{"formula": "orthorhombic CrFCl2", "sg": "Immm, #71", "case": "(001) biaxial strain, ε = +2%", "xc": "DD-r2SCANH", "highest spin moment of any atom [μB]": 2.964}
{"formula": "monoclinic Li2MnBr5", "sg": "Cm, #8", "xc": "vdW-DF-cx", "highest spin moment of any atom [μB]": 3.734}
{"formula": "trigonal Rb3ErV2O8", "sg": "P-3m1, #164", "xc": "PBEsol0", "remark": "not the ground state", "highest spin moment of any atom [μB]": 2.967}
{"formula": "cubic Ni2SiO4", "sg": "Fd-3m, #227", "case": "under uniaxial strain of -1.5% in the [111] direction", "observed": "unstrained Ni2SiO4 (Pnma): ordered moment = 2.03 μB (for Ni, 2 K, neutron powder diffraction)", "xc": "PBEsol", "highest spin moment of any atom [μB]": 1.553, "strain energy per atom [meV per atom]": 1.543, "applied uniaxial stress (σ > 0 for tension) [GPa]": -3.378}
{"formula": "Ta2VO6", "sg": "P42/mnm", "case": "+3% biaxial strain in the (001) plane", "xc": "r2SCAN", "remark": "not the ground state", "highest spin moment of any atom [μB]": 2.464, "median optical transition energy [eV]": 5.171, "strain energy per atom [meV per atom]": 22.13, "average of the two in-plane principal stresses (tension taken as positive) [GPa]": 10.19}
{"formula": "monoclinic SeO4", "sg": "C2/c, #15", "xc": "MVS", "remark": "not the ground state", "highest spin moment of any atom [μB]": 0.491}
{"formula": "monoclinic MnPdSeS3", "sg": "Cm, #8", "xc": "LDA", "highest spin moment of any atom [μB]": 2.643}
{"formula": "rhombohedral NaFeF6", "sg": "R-3, #148", "xc": "r2SCAN", "highest spin moment of any atom [μB]": 2.507}
{"formula": "LaCrO3", "sg": "R-3c", "observed": "LaCrO3 (Pnma): ordered moment = 2.49 μB (powder, for Cr, neutron diffraction)", "xc": "LDA", "highest spin moment of any atom [μB]": 2.744}
{"formula": "CrGe2F6", "sg": "P-1", "xc": "rev-vdW-DF2", "highest spin moment of any atom [μB]": 3.671}
{"formula": "orthorhombic Mg5Co6Al", "sg": "Immm, #71", "xc": "AM05", "remark": "doubtful: the result may owe much to the strain of another method's geometry", "highest spin moment of any atom [μB]": 1.213}
{"formula": "SrRuFeO6", "sg": "P312", "xc": "PBEsol", "remark": "doubtful", "highest spin moment of any atom [μB]": 1.716}